First-principles data

## Sr2CdTeO6 in P21/c
DFT-r2SCAN results
bulk modulus: 129 GPa

## Ba2Ir5Ga2 in R-3m
DFT-r2SCAN results
bulk modulus: 149 GPa

## Mg<sub>27</sub>Te<sub>16</sub>Se<sub>7</sub>S<sub>4</sub> in R3m
r²SCAN+rVV10 results
bulk modulus: 44 GPa

## Lu<sub>4</sub>Sn<sub>3</sub>O<sub>12</sub> in P-1
DFT-r2SCAN results
bulk modulus: 179 GPa

## Mn<sub>4</sub>SiP<sub>3</sub> in Pm
DFT-r2SCAN results
bulk modulus: 110 GPa

## V2In2N in R-3m
DFT-r2SCAN results
bulk modulus: 113 GPa

## Ca<sub>10</sub>(O<sub>2</sub>)(PO<sub>4</sub>)<sub>6</sub> in P-3
DFT-r2SCAN results
bulk modulus: 96 GPa

## SbP<sub>4</sub>O<sub>12</sub> in P-1
r²SCAN+rVV10 results
bulk modulus: 37 GPa

## Nd3PmPa4O16 in P-4m2
DFT-r2SCAN results
bulk modulus: 204 GPa

## KLi3Nb4O8 in P-3m1
DFT-r2SCAN results
bulk modulus: 163 GPa

## ZnBe<sub>3</sub>Te<sub>4</sub> in Pmn2<sub>1</sub>
DFT-r2SCAN results
bulk modulus: 56 GPa

## LiPdAl<sub>2</sub> in Fm-3m
DFT-r2SCAN results
bulk modulus: 115 GPa

## ordered Zr<sub>0.125</sub>Ti<sub>0.875</sub>N in Fm-3m
DFT-r2SCAN results
bulk modulus: 290 GPa

## CsSc<sub>3</sub>O<sub>5</sub> in R32
DFT-r2SCAN results
bulk modulus: 119 GPa

## Tb<sub>2</sub>Pd<sub>2</sub>Sn in P4/mbm
DFT-r2SCAN results
bulk modulus: 97 GPa

## Ag<sub>2</sub>SiS<sub>3</sub> in Cc
r²SCAN+rVV10 results
bulk modulus: 46 GPa

## Na<sub>2</sub>TlInSeS<sub>3</sub> in R3m
DFT-r2SCAN results
bulk modulus: 47 GPa

## CaCu<sub>3</sub>Al<sub>2</sub> in Cmmm
DFT-r2SCAN results
bulk modulus: 94 GPa

## V<sub>2</sub>O<sub>5</sub> in P4<sub>2</sub>/m
r²SCAN+D4 results
bulk modulus: 78 GPa
expt.: V2O5 (Pmmn): bulk modulus 50 GPa

## Ge5O(AsO4)6 in R-3
DFT-r2SCAN results
bulk modulus: 64 GPa

## ordered MgSe<sub>0.5</sub>S<sub>0.5</sub> in P-4m2
DFT-r2SCAN results
bulk modulus: 54 GPa

## Si<sub>2</sub>O(BO<sub>3</sub>)<sub>2</sub> in P321
DFT-r2SCAN results
bulk modulus: 12 GPa

## KLiPt<sub>4</sub>Al<sub>8</sub> in R-3m
DFT-r2SCAN results
bulk modulus: 73 GPa

## Sb<sub>2</sub>Te<sub>3</sub> in Pmma
r²SCAN+D4 results
bulk modulus: 29 GPa
expt.: Sb2Te3 (R-3m): bulk modulus 40 GPa (equation of state with B' = 4.0)

## Li<sub>2</sub>GaAlGe<sub>2</sub> in P-4m2
DFT-r2SCAN results
bulk modulus: 60 GPa

## Nb5AlSb3 in P63/mcm
DFT-r2SCAN results
bulk modulus: 157 GPa

## zinc blende GaP in F-43m
r²SCAN+rVV10 results
bulk modulus: 90 GPa
expt.: bulk modulus 88.7 GPa

## Li2Cu2Mg2PH4Cl9 in P1
DFT-r2SCAN results
bulk modulus: 22 GPa

## Sr<sub>3</sub>MgSi<sub>2</sub>O<sub>8</sub> in C2/c
DFT-r2SCAN results
bulk modulus: 110 GPa

## SrCa<sub>3</sub>Mn<sub>8</sub>O<sub>16</sub> in P2<sub>1</sub>/m
r²SCAN+U results
bulk modulus: 114 GPa

## CaY<sub>4</sub>Ge<sub>4</sub>Te in Pmmn
DFT-r2SCAN results
bulk modulus: 68 GPa

## Li<sub>3</sub>Cu(SO<sub>4</sub>)<sub>2</sub>·2H<sub>2</sub>O in P1
DFT-r2SCAN results
bulk modulus: 27 GPa